First-principles data

MgSeTe₂Zn₂ (Imm2), -0.8% biaxial strain parallel to (001); DFT (PBEsol); energy relative to the unstrained cell: 0.700 meV/atom; mean in-plane stress, positive in tension: -0.478 GPa
NbRu2Mo (P4mm); DFT (PBEsol); density: 10.69 g/cm³; mean distance to the nearest neighbour: 2.571 Å; lattice constant a: 3.158 Å; lattice constant c: 6.092 Å; mean distance from the Ru site to its first shell of neighbours: 2.831 Å
Sc₂Se₂Te, two-dimensional crystal, +1.2% in-plane biaxial strain; DFT-LDA; theoretical smallest direct gap: 1.337 eV
zinc-blende ZnS, +0.75% biaxial strain parallel to (110); PBEsol+D3(BJ); volume: 19.2 Å³ per atom [experimental value: unstrained ZnS (F-43m): volume 19.78 Å³/atom (diffraction)]
fluorite-type Al2Cu (Fm-3m); DFT (PBE); volume: 16.1 Å³ per atom [experimental value: Al2Cu (I4/mcm): volume 14.96 Å³/atom (diffraction)]
B₂Na₄O₅ (C2/c), +1% biaxial strain parallel to (100); DFT (PBE) (remark: without LO-TO splitting); top optical phonon: 1326 cm⁻¹
MoN₃Zr₂ (P-3m1); PET-OMat-S (machine-learned potential); volume: 11.4 Å³ per atom
InNa₅S₂Se₂ (P2₁), uniaxially strained by +0.5% along [001]; PET-MAD-S 1.6 (machine-learned potential); volume: 24.8 Å³ per atom
CoFeMn₂ (Pmmm), +1% biaxial strain parallel to (001); DFT-LDA; volume: 10.5 Å³ per atom
Mn₆N₂NaZn (P4/mmm); DFT-LDA; volume: 10.6 Å³ per atom
Co₆NbTi (P4/mmm), -1.5% biaxial strain parallel to (001); DFT (PBEsol); density of states within about 0.2 eV of the Fermi level: 1.101 states/eV per atom; energy relative to the unstrained cell: 5.953 meV/atom; mean in-plane stress, positive in tension: -5.581 GPa
wurtzite lithium chloride; GW (G0W0@PBE); theoretical band gap: 8.92 eV [experimental value: LiCl (NaCl structure, Fm-3m): band gap 9.4 eV]